Calculated properties

HSE06 predicts that a neutral S vacancy defect (v_{S}) (6-fold site) in BaCdS2 (Pnma) (32 atoms per supercell) has a calculated largest energy gap near the Fermi level of 1.988 eV and a calculated energy separation between the highest filled and lowest empty states of 1.988 eV.
HSE06 predicts that As-site Zn (Zn_{As}) in enargite Cu3AsS4 (on 1 of 4 sublattice sites) has a calculated largest energy gap near the Fermi level of 0.829 eV and a calculated energy separation between the highest filled and lowest empty states of 0.000 eV. Experimentally, undoped Cu3AsS4 (Pmn21) has a band gap of 1.24 eV.
CAM-B3LYP predicts that SrAl2S4 (Cccm) has a calculated largest energy gap near the Fermi level of 7.932 eV and a calculated energy separation between the highest filled and lowest empty states of 7.932 eV.
HSE06 gives SrAgP (P63/mmc) a calculated largest energy gap near the Fermi level of 0.902 eV and a calculated energy separation between the highest filled and lowest empty states of 0.902 eV.
HSE06 predicts that a neutral Al vacancy defect (v_{Al}) in La2FeAlO6 (I4/m) (40 atoms per supercell) (remark: not the ground state; doubtful: the run may have ended in a false, metastable or unconverged electronic or spin state) has a calculated largest energy gap near the Fermi level of 1.175 eV, a calculated energy separation between the highest filled and lowest empty states of 0.000 eV, a net μ_spin per cell of 9 μ_B and a largest on-site spin moment of 2.332 μ_B.
CAM-B3LYP predicts that Mg-site Sc (Sc_{Mg}) in layered hexagonal MgMoN2 (on 1 of 8 sublattice sites) (remark: doubtful) has a calculated largest energy gap near the Fermi level of 1.394 eV, a net μ_spin per cell of 0.500 μ_B and a largest on-site spin moment of 0.115 μ_B.
r²SCAN gives In-site B (B_{In}) (site 3 of 3) in In3GaAl4As8 (Cm) (on 1 of 6 sublattice sites) a calculated largest energy gap near the Fermi level of 0.993 eV and a calculated energy separation between the highest filled and lowest empty states of 0.993 eV.
HSE06 predicts that a neutral Zn vacancy defect (v_{Zn}) in ZnBiInS4 (Imma) (28 atoms per supercell) (remark: doubtful: the moment doesn't fit the electron count, so bands are partly filled on this k-mesh) has a calculated largest energy gap near the Fermi level of 1.072 eV, a calculated energy separation between the highest filled and lowest empty states of 0.000 eV, a net μ_spin per cell of 1.75 μ_B and a largest on-site spin moment of 0.157 μ_B.
r²SCAN predicts that Sn2Si3 (I-4m2) has a calculated largest energy gap near the Fermi level of 0.219 eV and a calculated energy separation between the highest filled and lowest empty states of 0.219 eV.
PBEsol gives a neutral Sc vacancy defect (v_{Sc}) (6-fold site) in YSc4CuS8 (R3m) (28 atoms per supercell) a calculated largest energy gap near the Fermi level of 1.183 eV and a calculated energy separation between the highest filled and lowest empty states of 0.000 eV.
GW (G₀W₀@HSE06) gives Ta-site Ru (Ru_{Ta}) in M-YTaO4 (C2/c) (on 1 of 4 sublattice sites) a calculated largest energy gap near the Fermi level of 2.980 eV and a calculated energy separation between the highest filled and lowest empty states of 2.980 eV. Measurements on undoped YTaO4 (C2/c) find an optical gap of 5.0 eV (single crystal, absorption edge from Tauc plots of polarized transmittance).
HSE06 gives a neutral O vacancy defect (Va_{O}) in TiVO3 (R3c) (40 atoms per supercell) a calculated largest energy gap near the Fermi level of 1.065 eV, a calculated energy separation between the highest filled and lowest empty states of 1.065 eV, a net μ_spin per cell of 0.000 μ_B and a largest on-site spin moment of 2.438 μ_B.
PBEsol predicts that Si substituting for P in CuPS3 (P42/mnm) (1 in 8) has a calculated largest energy gap near the Fermi level of 1.068 eV and a calculated energy separation between the highest filled and lowest empty states of 0.000 eV. Experiment gives undoped CuPS3 (P42/mnm) a band gap of 2.2 eV (298 K, UV-vis diffuse reflectance).
HISS predicts that Hf3TiS8 (P2) has a calculated largest energy gap near the Fermi level of 1.705 eV and a calculated energy separation between the highest filled and lowest empty states of 1.705 eV.
HSE06 gives a neutral O vacancy defect (v_{O}) (next to 3 Li and 3 Ta) in Li3TaO4 (I-43m) (32 atoms per supercell) a calculated largest energy gap near the Fermi level of 2.731 eV and a calculated energy separation between the highest filled and lowest empty states of 2.702 eV. Measurements on undoped Li3TaO4 (alloy, Fm-3m) find a band gap of 4.65 eV.
r²SCAN gives Nb-site Ta (Ta_{Nb}) in Sr2NbN3 (C2/c) (on 1 of 4 sublattice sites) a calculated largest energy gap near the Fermi level of 2.746 eV and a calculated energy separation between the highest filled and lowest empty states of 2.746 eV.